First-principles data

[r2SCAN+SOC] cubic AgSn2 (#225), biaxial ε∥ = -1.6%, (111) plane: mean atomic volume = 25.8 Å³ per atom
[MS-B86bl] tetragonal LaAg4 (#139): mean atomic volume = 21.8 Å³ per atom
[GFN1-xTB (tight binding)] orthorhombic Ga3AlAs3N (#25): mean atomic volume = 20.0 Å³ per atom
[PET-MAD-S 1.6 (machine-learned potential)] φ-AgIn2 (#140), at a pressure of 0.5 GPa: mean atomic volume = 22.3 Å³ per atom; vs expt.: AgIn2 (I4/mcm) at ambient pressure: volume = 22.17 Å³/atom (diffraction)
[DFT (r2SCAN)] Tl2PtBr5Cl (I4mm): mean atomic volume = 30.0 Å³ per atom
[DFT (r2SCAN)] monoclinic CsKWO2F4 (#8), biaxial ε∥ = -1.5%, (001) plane: mean atomic volume = 17.6 Å³ per atom
[optB86b-vdW] RuCu3 (Pmmm): mean atomic volume = 12.3 Å³ per atom
[DFT-PBEsol] orthorhombic VRu (#65): mean atomic volume = 13.1 Å³ per atom; vs expt.: VRu (Pm-3m): volume = 13.50 Å³/atom (diffraction)
[HSE12s] rhombohedral Ti2InC (#160): mean atomic volume = 14.8 Å³ per atom
[SCAN+rVV10] Hf2NbSn (P4/mmm): mean atomic volume = 20.1 Å³ per atom
[hybrid DFT (HSE06)] HgTl2SnI4 (C2/m): mean atomic volume = 41.6 Å³ per atom
[DFT (r2SCAN)] orthorhombic SrCaNi2C2 (#69): mean atomic volume = 16.8 Å³ per atom